PbBr3 in C2/m | rVV10 (remark: without LO-TO splitting) | highest-frequency Γ mode without LO–TO splitting: 207 cm⁻¹
PbSb2O6 in C2/m | HSE06 | computed band gap: 2.5 eV [expt.: PbSb2O6 (P-31m): optical gap = 3.54 eV (taking the edge as indirect, at an unstated temperature, by diffuse reflectance, on a powder)]
YSc2AlN4 in R-3m | r2SCAN+D3(BJ)-ATM | atomic volume: 11 Å^3/atom
CuAu2Zn in P4/mmm | HSE06 | bulk modulus K: 131 GPa